Simulation summary

1. Cs2Pt3S2Se2 (Fmm2), -1% biaxial strain in the (001) plane: GGA-PBEsol volume 27 Å³/atom
2. SnSi3C2Ge2 (P3m1): PET-OMat-S (machine-learned potential) formation energy 0.4 eV/atom
3. NbNO (I41md), at 8 GPa: GGA-PBE change in volume -4.364 %
4. SnSiO4 (Cmmm), +0.8% biaxial strain in the (001) plane: rigid-ion Morse (force field) energy relative to the unstrained cell 1.923 meV/atom, mean in-plane stress, positive in tension 3.785 GPa
5. SiO2 (P6222), +1.5% uniaxial strain along [1-100]: GGA-PBEsol mean transverse strain -0.495 %
6. SrSn2As2 (R-3m), -0.8% biaxial strain in the (0001) plane: GGA-PBEsol lowest optical phonon at the zone centre (negative if imaginary) 64.45 cm⁻¹
7. In2Co3Te2 (R-3m): PET-OMat-S (machine-learned potential) (remark: without LO-TO splitting) highest zone-center phonon frequency 314 cm-1
8. SnO (Pmn21), -0.5% uniaxial strain along [001]: PBE+D3(BJ) energy relative to the unstrained cell 0.070 meV/atom, uniaxial stress, positive in tension -0.063 GPa
9. AlGa2P3 (P3m1), +1.2% uniaxial strain along [1-100]: PET-OMat-S (machine-learned potential) volume 21 Å³/atom
10. RbKSn2O3 (R-3m), -1% biaxial strain in the (0001) plane: GGA-PBE volume 24 Å³/atom
11. CdMgTe2 (R3m), +0.75% biaxial strain in the (0001) plane: GGA-PBEsol (remark: doubtful) static dielectric constant 10
12. Ba2NbTiO6 (P4/mmm), +2% biaxial strain in the (110) plane, other dimensions held: PET-OMAD-S (machine-learned potential) energy relative to the unstrained cell 12.83 meV/atom, mean in-plane stress, positive in tension 7.488 GPa
13. Zr2SrBaO6 (Pmm2), -0.5% uniaxial strain along [010]: MACE-MPA-0 (machine-learned potential) volume 15 Å³/atom
14. ZnMg7O8 (Cmmm): GGA-PBE theoretical smallest direct gap 4.406 eV
15. AlSb (F-43m), -0.8% uniaxial strain along [110]: GW (G0W0@PBEsol) theoretical band gap 1.6 eV; vs experiment: unstrained AlSb (F-43m): band gap = 1.62 eV (300 K)
16. LiC (Immm), +4.5% biaxial strain in the (001) plane: PBE+D3(BJ) theoretical smallest direct gap 3.499 eV
17. Al2GaInSe6 (Pm): PBEsol+D3 theoretical band gap 0.8 eV
18. Li3Sb (Fm-3m): B3LYP theoretical smallest direct gap 3.479 eV; vs experiment: Li3Sb (Fm-3m): smallest direct gap = 3.1 eV (film, optical)
19. InN (P-6m2): GFN1-xTB (tight binding) (remark: doubtful: the cell is unstable against strain in DFT) shear modulus (Hill average) 22.24 GPa, Young's modulus (Hill average) 62.35 GPa, Poisson's ratio (Hill average) 0.402
20. Si4Ge3C (Pm): GGA-PBE volume 19 Å³/atom
21. Y4As3F3 (P2/m): SevenNet-0 (machine-learned potential) formation energy -2.4 eV/atom
22. AsVO4 (Cmcm): r²SCAN+rVV10 (remark: doubtful: it includes the strain energy of another functional's geometry) formation energy -2.0 eV/atom
23. B2 TiRu (Pm-3m): LDA volume 14 Å³/atom; vs experiment: volume = 14.42 Å³/atom (diffraction)
24. VSnTe4 (P2/m): LDA net magnetic moment 0.0 μB/atom